crystal  symmetry  system  expt.  functional  result
ordered Cd0.75Hg0.25O  Pmn21  (010) surface plane, 12.7 Å thick film  -  GAM  computed minimum direct band gap 0.302 eV
ordered In0.8Ga0.2As0.8Sb0.2  I-4m2  (100) surface plane, 8.6 Å thick film  -  mBEEF  computed minimum direct band gap 0.801 eV
SnPS3  R-3  2D sheet, 2-layer-thick film  -  r2SCAN  computed minimum direct band gap 2.038 eV
BaHAt  P4/nmm  (100) surface plane, 7.1 Å thick film  -  HSEsol  computed minimum direct band gap 3.738 eV
Hf3N4  C2/m  (001) surface plane, 16.2 Å thick film  bulk Hf3N4 (cubic Th3P4 type, I-43d): band gap = 1.8 eV (nearly direct; spectroscopy combined with theory, soft X-ray spectroscopy)  HSEsol  computed minimum direct band gap 2.121 eV
scheelite LuPO4  -  -  LuPO4 (I41/amd): optical gap = 8.6 eV (host exciton creation energy)  HSE06  computed minimum direct band gap 7.875 eV
Ag2SiTe3  Cmc21  (010) surface, 3.8 Å film  -  HSE12s  computed minimum direct band gap 2.223 eV
Ga4SiO8  C2/m  (001) surface, 15.1 Å film  -  HISS  computed minimum direct band gap 3.900 eV
Sn2MgSb2  Cmc21  (010) surface plane, 8.6 Å thick film  -  HSE03  computed minimum direct band gap 0.257 eV
RbO4Br  Pnma  (100) surface, 14.1 Å film  -  HSE06  computed minimum direct band gap 5.732 eV
Lu2O3  R-3c  (10-11) surface plane, 9.2 Å thick film  bulk Lu2O3 (cubic, Ia-3): band gap = 5.8 eV  HSE06  computed minimum direct band gap 4.303 eV
ordered Mg0.5Cd0.5S0.5Se0.5  Cm  (010) surface plane, 10.4 Å thick film  -  r2SCAN  computed minimum direct band gap 2.668 eV
BiSrSe2F  P4/nmm  2D sheet, 2-layer-thick film  -  HISS  computed minimum direct band gap 0.908 eV; directional harmonic mean hole mass ⟨1/mh*⟩⁻¹ 0.088 m_e
Ga3AlSeTe5  Cm  (010) surface, 4.1 Å film  -  HISS  computed minimum direct band gap 2.631 eV
ordered Ga0.2Al0.8P0.2As0.8  Imm2  (100) surface plane, 4.0 Å thick film  -  HSE06  computed minimum direct band gap 2.726 eV
Ga2Si2O7  P21/c  (010) surface plane, 9.4 Å thick film  -  HSEsol  computed minimum direct band gap 4.502 eV
Mg2Zn2S3Te  Cm  (010) surface, 8.0 Å film  -  HSE06  computed minimum direct band gap 3.550 eV
CoLaN3  P-1  (100) surface plane, 16.2 Å thick film  -  HSE06  computed minimum direct band gap 1.618 eV
IrNaS2  P-3m1  -  -  LDA  computed minimum direct band gap 1.090 eV
BiSrO3  -  (11-20) surface slab, ca. 12 Å thick, in the ordered crystal's own setting, outermost O sites occupied by S  -  HSE06  computed minimum direct band gap 1.960 eV
4H-Ge  -  -  -  HSE06  computed minimum direct band gap 0.618 eV
CsHSe  P21/m  (100) surface plane, 9.5 Å thick film  -  PBEsol  computed minimum direct band gap 2.607 eV
chalcopyrite BeGeN2  -  (110) surface plane, 4.4 Å thick film  bulk BeGeN2 (Pmc21): band gap = 4.9 eV (powder, diffuse reflectance)  r2SCAN+SOC  computed minimum direct band gap 1.468 eV
BaH2TeO2F4  Pmn21  (100) surface, 16.4 Å film  bulk BaH2TeO2F4 (Pmn21): optical gap = 5.9 eV  r2SCAN+D3(BJ)-ATM  computed minimum direct band gap 5.423 eV